First-principles data

Formula	Space group	System	Functional	Result	observed
LuPS	P4/nmm	-	r2SCAN	E_f -1.7 eV per atom	-
YOs2	Fd-3m	-	r2SCAN	crystal density 14.51 g cm⁻³; atomization energy per atom 7.07 eV per atom; DOS at E_F 1.046 per eV per atom	-
SrGdH4	P4/mmm	-	r2SCAN	V/N 14 Å^3/atom	-
BaNiO2	Ima2	-	r²SCAN+U	net magnetization 0.0 μB/atom	-
KCaFe4As4	P4/mmm	-	r²SCAN+rVV10	largest atomic magnetic moment 2.82 μ_B; spontaneous magnetization 0.00 T; abs((N_↑ − N_↓)/(N_↑ + N_↓)) at E_F 0.0 %; ferromagnetic stabilization energy relative to the lowest competing magnetic order -146 meV per magnetic atom	-
Rh2Pd	P-3m1	-	PBEsol	V/N 14 Å^3/atom	-
MnBr2	C2/m	-	r²SCAN+U	E_f -1.2 eV per atom	MnBr2 (P-3m1): formation enthalpy -92 kcal/mol (298 K, from Mn(s) and liquid Br2, evaluated from literature data)
K2Fe2Cr3O9	P2	-	r²SCAN+U	E_f -2.0 eV per atom	-
Cs7Th6Cl31	R-3	-	HSE06	computed energy band gap 4.8 eV	-
ThAsI	R-3m	-	r²SCAN+D4	E_f -1.4 eV per atom	-
BaAgSb	P63/mmc	-	r²SCAN+rVV10	V/N 31 Å^3/atom	volume 30.99 Å³/atom (diffraction)
Cs2LuAlO4	I-4	-	HSE06	E_f -2.6 eV per atom	-
La8Ni5Al3I3	P-6m2	-	r2SCAN	E_f -0.7 eV per atom	-
SrI2	Pnma	-	HSE06+D3	E_f -1.9 eV per atom	SrI2 (Pbca): formation enthalpy -558.1 kJ/mol (298 K)
C2N2Cl4	P21/c	-	r²SCAN+rVV10	E_f 0.1 eV per atom	-
TlCN	R3m	-	r2SCAN	E_f 0.4 eV per atom	-
K2MnPdF6	P4/m	-	r²SCAN+U	crystal density 3.94 g cm⁻³; energy above the convex hull of competing phases 51 meV per atom	-
BaSeS	P213	-	HSE06	computed energy band gap 3.0 eV	-
CsCuZn2Se3	Ama2	element: Cs	a learned potential, harmonic, on a structure that the potential relaxed and DFT didn't	MLIP-predicted lowest ω_opt(Γ) (< 0 if imaginary) 47 cm-1; MLIP highest zone-center phonon frequency without the non-analytical correction 270 cm-1; phonon ω_min over cell-doubling q (ML potential, < 0 if imaginary) 32 cm-1; largest imaginary phonon frequency from a machine-learning potential (given as negative, 0 if none) 0 cm-1; phonon ω_max (MLIP) 275 cm-1; average phonon frequency from a machine-learning interatomic potential 129 cm-1	-
Na2LiNb2O6	R-3	-	r2SCAN	crystal density 4.25 g cm⁻³; atomization energy per atom 5.60 eV per atom	-
Cu3Ge	Fm-3m	-	r2SCAN	V/N 12 Å^3/atom	-
KAuTe	Cmcm	-	HSE06	computed energy band gap 2.6 eV	-
TiCrGe	P-62m	-	PBE	largest atomic magnetic moment 1.36 μ_B; spontaneous magnetization 0.32 T; abs((N_↑ − N_↓)/(N_↑ + N_↓)) at E_F 74 %; ferromagnetic stabilization energy relative to the lowest competing magnetic order 37 meV per magnetic atom	-
Mg2Fe3Ge	R-3m	-	PBE	V/N 14 Å^3/atom	-
Ca2Ir2Ge	C2/c	-	r2SCAN	computed energy band gap 0.0 eV	-
Au3SBr	Pmma	-	r²SCAN+rVV10	E_f -0.1 eV per atom	-
La2CuRhO6	R-3	transition: Curie	PBE+U linear response	Weiss constant θ from linear-response J_ij 264 K; width of the magnon spectrum calculated by linear response 431 meV; spin stiffness D from linear-response theory 751 meV Å²	-
MgPdCuIn	F-43m	-	r2SCAN	E_f -0.4 eV per atom	-
CsVTe3	P63/mmc	-	PBE	V/N 36 Å^3/atom	-
AgPbCl3	R3c	-	r²SCAN+rVV10	incompressibility 30 GPa	-
LaZn2Ga2	Imm2	-	r2SCAN	E_f -0.6 eV per atom	-
Mo3P4	P-6m2	-	r2SCAN	ε_d of occupied Mo states -3.48 eV	-